DFT results

compound & space group & method & ΔHf [eV atom⁻¹] & lab value \\
\hline
Mn1 Ni1 O8 Sb2 & Imm2, #44 & r²SCAN+U & -1.65 & - \\
Ga2 Te6 Zn3 & C2, #5 & r2SCAN meta-GGA & -0.49 & - \\
CuVF8 & C2/m & r²SCAN+U & -2.33 & - \\
Nb2 O12 Zr5 & Imm2, #44 & r2SCAN meta-GGA & -3.28 & - \\
PrFe2SiC & Cmcm & DFT (PBE) & -0.39 & - \\
β-tridymite SiO2 & - & HSE06 hybrid DFT & -2.92 & SiO2 (P3121): formation enthalpy = -910.9 kJ/mol (298 K, Kubaschewski thermochemical tables) \\
O6 V1 W3 & Pc, #7 & r²SCAN+U & -1.78 & - \\
Al1 F6 Rb1 Zn1 & Imma, #74 & r2SCAN meta-GGA & -3.31 & - \\
F2 Hg1 & P63mc, #186 & DFT (PBE) & -1.36 & F2 Hg1 (Fm-3m): formation enthalpy = -405 kJ/mol (298 K) \\
Ga2 Y1 Zn2 & I4/mmm, #139 & r2SCAN meta-GGA & -0.52 & - \\
Li2IrPb & F-43m & r2SCAN meta-GGA & -0.22 & - \\
Ba1 O6 Pa2 & R-3m, #166 & r2SCAN meta-GGA & -3.74 & - \\
Al2 O12 Sr3 Te2 & P-4m2, #115 & r2SCAN meta-GGA & -2.42 & - \\
Ag3F8 & P-1 & HSE06 hybrid DFT & -1.03 & - \\
Ce1 Hg4 K1 & F-43m, #216 & DFT (PBE) & -0.12 & - \\
C4 Lu3 & P4/mmm, #123 & r2SCAN meta-GGA & -0.47 & - \\
Na1 Nd1 Te2 & Fd-3m, #227 & DFT (PBE) & -1.33 & - \\
Ba1 Co4 O7 Sn1 & I-4, #82 & r²SCAN+U & -1.73 & - \\
Al2 Mg2 S3 Te2 & Imm2, #44 & r²SCAN+rVV10 & -1.11 & - \\
NpBC & Cmcm & r2SCAN meta-GGA & -0.48 & - \\
Ag1 Cl3 V1 & P63/mmc, #194 & r²SCAN+U+rVV10 & -0.99 & - \\
B2 Ba1 Be2 O6 & C2/m, #12 & r2SCAN meta-GGA & -2.94 & - \\
Cd1 O6 Sb2 & P-31m, #162 & r²SCAN+rVV10 & -1.60 & - \\
F4 Li1 Tl1 & I41/a, #88 & optB86b-vdW & -2.31 & - \\